Simulation summary

r2SCAN+U run on In2NiGeO6 (space group Pc) finished: D_calc = 7.06 g/cc, formation energy ΔEcp relative to the most competing phases = 55 meV/atom
the RPA on formation and cohesion (on r2SCAN's orbitals) run on Al4CuNi3 (space group P4/mmm) finished: RPA energy of formation ΔEf = -0.52 eV per atom, cohesive energy in the random-phase approximation = 4.14 eV per atom
r2SCAN+rVV10 run on SnCu4O4 (space group P4/mmm) finished: magnetic moment = 0.0 μB/atom
PBEsol+DMFT at 600 K with U = 12 eV run on 2H-CoBaO3 (space group P6_3/mmc), u: 12.0, double counting: following, kelvin: 600 finished: magnetic-ion share of the DMFT DOS at the gap edge where that share is smaller (0 if gapless or if a wide band sets the gap) = 0.00 %
r²SCAN run on TaOsAs (space group F-43m) finished: D_calc = 13.81 g/cc, formation energy ΔEcp relative to the most competing phases = 68 meV/atom, crystal binding energy relative to isolated atoms = 6.67 eV per atom, DOS(EF) = 0.01 per eV per atom
HSE run on ordered Zr0.5Ti0.5O2 (space group P2_1/c) finished: calculated minimum direct band gap = 4.32 eV, calculated fundamental gap including spin–orbit effects = 4.32 eV [experimental value: Zr0.5Ti0.5O2 (alloy, Pbcn): band gap 3.65 eV (diffuse reflectance at room temperature)]
r2SCAN+rVV10 run on CoMo2As3 (space group Immm) finished: E_f = -0.2 eV per atom
r2SCAN+rVV10 run on Ru2HfTe6 (space group Pm) finished: D_calc = 8.38 g/cc, crystal binding energy relative to isolated atoms = 4.39 eV per atom, DOS(EF) = 0.159 per eV per atom